Simulation summary

We ran r2SCAN on AlTi2C (R-3m) and found that its bulk modulus B_0 is 142 GPa. In experiments on AlTi2C (P63/mmc), the bulk modulus is 144 GPa (polycrystal, ultrasonic speeds of sound).